Computed values

## RbTaF6 in Fm-3m, +3% uniaxial strain along [111], other dimensions held
DFT (PBEsol) results
static relative permittivity: 3.8

## tetragonal palladium oxide
DFT-LDA results
calculated band gap: 0.00 eV
experiment: band gap 1.0 eV

## orthorhombic NbCo$_5$ in Cmmm, on the lattice of NbIr5
r2SCAN+rVV10 results
magnetization M: 1.36 μ_B/atom

## tetragonal HfV$_3$Ru$_4$ in P4/mmm
r2SCAN meta-GGA results
magnetization M: 0.32 μ_B/atom

## trigonal SnSi$_6$C in P3m1
v2-sregTM results
DOS near E$_F$ (about ±0.2 eV): 0.161 states/eV per atom

## wurtzite magnesium telluride in P6$_3$mc, -2% uniaxial strain along [11-20]
r2SCAN meta-GGA results
static relative permittivity: 7.3
experiment: unstrained MgTe (β, wurtzite, P63mc): static permittivity 6.1

## PbSn2ZnS4 in Cm, -3% biaxial strain in the (100) plane
r2SCAN meta-GGA results
strain energy per atom: 7.628 meV per atom
avg. in-plane stress (+ = tension): -1.622 GPa

## HfThCl8 in I-4m2
DFT (PBEsol) results
lowest zone-center optical phonon frequency (negative if imaginary): 31.13 cm-1
ε$_∞$ (isotropic average): 4.237
n$_{avg}$ (long-wavelength limit, mean over directions): 2.058
extraordinary minus ordinary refractive index: -0.138

## orthorhombic iron tetrafluoride in Cmmm, +1.5% uniaxial strain along [100]
r2SCAN+rVV10 results
remark: not the ground state
magnetization M: 0.00 μ_B/atom

## monoclinic BaHBrCl in Pm, at 2 GPa
DFT (PBEsol) results
mean atomic volume: 24.4 Å^3/atom

## monoclinic Sn$_2$TiTe$_6$ in C2/m
optB86b-vdW results
DOS near E$_F$ (about ±0.2 eV): 0.687 states/eV per atom

## orthorhombic In$_6$PAs$_5$ in C222
DFT (PBEsol) results
lowest zone-center optical phonon frequency (negative if imaginary): 48.79 cm-1
lattice thermal conductivity (κ$_{xx}$ + κ$_{yy}$ + κ$_{zz}$)/3 at 300 K: 20.04 W/m·K
direction-averaged lattice contribution to the thermal conductivity at 300 K with every element isotopically pure: 20.07 W/m·K

## B1 magnesium oxide, +3.6% biaxial strain in the (110) plane
DFT-LDA results
strain energy per atom: 27.31 meV per atom
avg. in-plane stress (+ = tension): 13.12 GPa

## Sr4BaZn in P4/mmm
DFT-LDA results
DOS near E$_F$ (about ±0.4 eV): 1.256 states/eV per atom

## orthorhombic Ag$_4$Al in Immm, at 5 GPa
r2SCAN meta-GGA results
mean atomic volume: 16.1 Å^3/atom

## Na3LiTe2 in P-4m2
MACE-MPA-0 (machine-learned potential) results
incompressibility: 22 GPa

## rhombohedral Ga$_7$N$_3$As$_4$ in R3
DFT (PBEsol) results
heat of formation: -0.25 eV/atom

## Y2C3N6 in C2/m
N12 results
calculated minimum direct energy gap: 2.698 eV

## TaCoIr2 in I-4m2
PBEsol+DMFT results
largest local d moment surviving at long times in the paramagnet: 0.245 μB
largest instantaneous d-electron local moment: 1.503 μB
QP mass enhancement: 1.204

## ilmenite-type lithium tantalate
DFT (PBEsol) results
mean atomic volume: 11.1 Å^3/atom
experiment: LiTaO3 (R3c): volume 10.57 Å³/atom (293 K, diffraction)

## Ag2MgSiO4 in C2/m
DFT (PBEsol) results
G$_{VRH}$: 57.33 GPa
Hill-averaged Young's modulus: 152.9 GPa
ν$_{VRH}$: 0.333
polycrystalline longitudinal sound velocity: 6.083 km/s
isotropic aggregate V$_S$: 3.043 km/s

## orthorhombic ZrTaSi$_2$ in Pmc2$_1$
DFT (PBEsol) results
mean atomic volume: 16.0 Å^3/atom

## Sc2In2AlN5 in R-3m
DFT (PBEsol) results
C$_{13}$: 102.1 GPa
C$_{33}$: 406.2 GPa
C$_{44}$: 106.8 GPa
ν$_{VRH}$: 0.258
polycrystalline longitudinal sound velocity: 7.672 km/s
isotropic aggregate V$_S$: 4.383 km/s

## rhombohedral CsAg$_2$RhF$_6$ in R$\bar{3}$, +1.6% uniaxial strain along [11-20], other dimensions held
PET-OMat-S (machine-learned potential) results
strain energy per atom: 0.845 meV per atom
σ (uniaxial, tension positive): 0.907 GPa

## ZnHg3S2Te2 in R3m, on the lattice of CdHg3S2Te2
r2SCAN meta-GGA results
remark: without LO-TO splitting
highest optical phonon frequency at Γ: 253 cm-1

## Pb4SnSTe4 in R-3m
r2SCAN meta-GGA results
heat of formation: -0.48 eV/atom

## monoclinic InAl$_2$NAs$_2$ in Cm
revTPSS results
remark: doubtful: it includes the strain energy of another functional's geometry
heat of formation: -0.37 eV/atom

## NbRhCo4 in F-43m
r2SCAN meta-GGA results
mean atomic volume: 12.4 Å^3/atom

## TiAu5 in Cmmm
HSE06 hybrid DFT results
DOS near E$_F$ (about ±0.2 eV): 0.329 states/eV per atom
spin polarisation of the electronic states near the Fermi level: 4.77 %
highest spin magnetic moment among all atomic sites: 0.961 μB

## tetragonal Sc$_2$LaNi in P4mm
TM results
calculated band gap: 0.00 eV

## cubic Cs$_3$TeO$_4$F in P$\bar{4}$3m, +3% biaxial strain in the (111) plane
HSEsol+SOC results
calculated minimum direct energy gap: 4.916 eV

## monoclinic Zn$_2$SnGeN$_4$ in Pc
WC results
calculated band gap: 0.95 eV